MACE-MPA-0 (machine-learned potential) gives tetragonal Sn₂HgMgAs₄ (I4̄) a formation energy of -0.14 eV/atom.

PBEsol gives orthorhombic Ga₂IrO₆ (Pnnm) (under uniaxial strain of +2% in the [100] direction) a density of states within about 0.4 eV of the Fermi level of 0.497 states/eV per atom, an energy relative to the unstrained cell of 0.894 meV/atom and a uniaxial stress, positive in tension of 1.624 GPa.

HSE06 gives orthorhombic IrYGe₂ (Cmcm) (P = 3 GPa) a theoretical band gap of 0.00 eV.

HSE06 gives Ti6PtIn (Pm-3) (at 3 GPa) a theoretical band gap of 0.00 eV.

HSE06 gives hexagonal AlCoPt (P6₃/mmc) (remark: doubtful) a shear modulus (Hill average) of 77.97 GPa, a Young's modulus (Hill average) of 201.9 GPa, a Poisson's ratio (Hill average) of 0.295, a longitudinal speed of sound in a polycrystal of 4.827 km/s, a transverse speed of sound in a polycrystal of 2.603 km/s and an elastic Debye temperature of 363.2 K.

AM05 predicts that trigonal Mg₂SiSe₄ (P3̄m1) has a volume of 23.3 Å³/atom.

PBEsol gives orthorhombic CoFeSi (Pnma) (-1.2% (010) biaxial strain) (remark: doubtful: the cells may be in different spin or electronic states, so their differences needn't come from the stated change) a lattice constant b of 3.705 Å and a strain normal to the (010) plane of -0.343 %. In experiments on CoFeSi (Pnma), a = 4.942, b = 3.776, c = 7.172 Å (powder, Guinier X-ray diffraction, on the paper's own axes).

MACE-MPA-0 (machine-learned potential) gives BaSn2O3 (C2/c) (at 0.5 GPa) a volume of 21.8 Å³/atom.

HSE06 predicts that rhombohedral SnCdPb₂Te₄ (R3m) (P = 1 GPa) has a theoretical band gap of 0.49 eV.

WC gives hexagonal PbZnY (P6₃/mmc) (under biaxial strain of -2.25% in the (112̄0) plane, other dimensions fixed) a density of states within about 0.4 eV of the Fermi level of 0.199 states/eV per atom.

LDA (VWN) predicts that 2H graphite (C) (under uniaxial strain of -0.75% in the [11̄00] direction) has a theoretical band gap of 0.00 eV. As measured, unstrained C (graphite, P63/mmc) has a band gap of 0.0 eV (0 K).

r2SCAN gives tetragonal RbK₃Cl₈F₄ (I4/mmm) a formation energy of -1.54 eV/atom.

MS2 gives orthorhombic InScYN₃ (Imm2) (under uniaxial strain of -1.5% in the [001] direction) a volume of 12.8 Å³/atom.

MS-PBEl predicts that hexagonal SnGa₅Sr₅ (P6̄m2) has a theoretical band gap of 0.00 eV.

GFN1-xTB (tight binding) predicts that W3TaS8 (P-6m2) has a lowest optical phonon at the zone centre (negative if imaginary) of 11.58 cm⁻¹.

rev-vdW-DF2 predicts that tetragonal Sn₂Pt₅ (P4/mmm) (under uniaxial strain of +1% in the [110] direction) has a density of states within about 0.2 eV of the Fermi level of 0.208 states/eV per atom.

TM gives trigonal Sn₃ZrS₅Te₃ (P3m1) (P = 0.5 GPa) a density of states within about 0.4 eV of the Fermi level of 0.244 states/eV per atom.

r²SCAN+SOC gives rhombohedral CuAg₃Se₂ (R32) (-0.5% (112̄0) biaxial strain) a volume of 21.1 Å³/atom.

optPBE-vdW predicts that orthorhombic ordered LuSe₀.₂₅S₀.₇₅ (Cmmm) (using the Sc₄SeS₃ cell parameters) has a density of states within about 0.2 eV of the Fermi level of 0.332 states/eV per atom.

r²SCAN+D3(BJ) predicts that trigonal Sb₃Ga₃N₅As (P3m1) (P = 2 GPa) has a volume of 16.6 Å³/atom.

PBEsol gives tetragonal Co₅Nb₃Ti₂ (P4/mmm) (using the Ti₂Nb₃Ru₅ cell parameters) a density of states within about 0.2 eV of the Fermi level of 1.197 states/eV per atom, a spin polarisation near the Fermi level of 11.38 %, an elastic constant C11 of -759.4 GPa, an elastic constant C12 of -852.5 GPa, an elastic constant C13 of 851.4 GPa and an elastic constant C33 of -410.8 GPa.

r2SCAN predicts that orthorhombic ordered Zn₀.₅Mg₀.₅Se (Pmc2₁) has a formation energy of -1.15 eV/atom.

r2SCAN gives NiAu2 (Cmmm) (remark: doubtful: two programs disagree under PBEsol) a density of states within about 0.2 eV of the Fermi level of 0.972 states/eV per atom.

mBEEF predicts that LiCd2GaS4 (I-4) (+3% biaxial strain in the (001) plane) has an electron effective mass of 0.25 m_e.